Computed values

In2BiS4 (Imma, no. 74), uniaxially strained by +1.5% along [010]; r2SCAN; volume: 26 Å³/atom
C9H6AuClN3PS3 (P-1, no. 2), at 2 GPa; rVV10; volume: 13 Å³/atom; vs observed: C9H6AuClN3PS3 (P-1) at ambient pressure: volume = 14.03 Å³/atom (100 K, diffraction)
BaCa2Pb (Cmcm, no. 63); r2SCAN; volume: 41 Å³/atom
Y2Zr2Rh3 (R-3m, no. 166), -0.5% equibiaxial strain in (0001); PET-OMat-S (machine-learned potential); volume: 21 Å³/atom
V6Zn2N (P4/mmm, no. 123); r2SCAN-L; volume: 13 Å³/atom
ScSb2 (P4/nmm); HSE06; volume: 25 Å³/atom
rock-salt zirconium nitride (Fm-3m, no. 225); HSE06; volume: 12 Å³/atom; vs observed: volume = 11.99 Å³/atom (diffraction)
ferruccite (sodium fluoroborate) (Cmcm, no. 63), uniaxially strained by +1.2% along [001]; PBEsol; volume: 12 Å³/atom; vs observed: unstrained NaBF4 (Cmcm): volume = 12.11 Å³/atom (diffraction)
YHf4Mn5 (P4/mmm); PET-OMat-S (machine-learned potential); volume: 17 Å³/atom
Sr3Ga (P4/mmm); MS-B86bl; volume: 44 Å³/atom
GdY3Al4O12 (Pm); PBEsol; volume: 10 Å³/atom
SbS (P-3m1, no. 164), +1% equibiaxial strain in (0001); PBEsol+D3 (remark: doubtful: it relaxed to a cell whose proportions differ from the given one's by over 8%); volume: 24 Å³/atom
TaAu2 (Cmmm); r2SCAN; volume: 18 Å³/atom
TiNb2WCo2 (I4mm, no. 107), +1.5% equibiaxial strain in (001); PBEsol; volume: 15 Å³/atom
aluminium sulfide (C2/c, no. 15); r2SCAN; volume: 18 Å³/atom
Y2S2Te (Immm, no. 71); rev-vdW-DF2; volume: 30 Å³/atom
C15Bi2O15W3 (P-1, no. 2), at 2 GPa; vdW-DF3-opt2 (remark: doubtful: the cell isn't fully relaxed); volume: 15 Å³/atom; vs observed: C15Bi2O15W3 (P-1) at ambient pressure: volume = 17.61 Å³/atom (diffraction)
HfVSi4C6 (Cm); r2SCAN; volume: 11 Å³/atom
Ru2Nb2C3 (C2/m, no. 12); PET-OMat-S (machine-learned potential); volume: 12 Å³/atom
C9Fe3O9Te2 (P-1), at 1.5 GPa; r2SCAN+rVV10+SOC; volume: 15 Å³/atom; vs observed: C9Fe3O9Te2 (P-1) at ambient pressure: volume = 17.23 Å³/atom (diffraction)
B2 IrAl (Pm-3m, no. 221), at 8 GPa; vdW-DF-cx; volume: 13 Å³/atom
NiAg2Mn2O6 (R3, no. 146), at 2 GPa; r2SCAN; volume: 11 Å³/atom
Cu2Al9 (P21/c, no. 14); r2SCAN; volume: 15 Å³/atom
ZrNi2Si5 (I4/mmm, no. 139); SOGGA; volume: 13 Å³/atom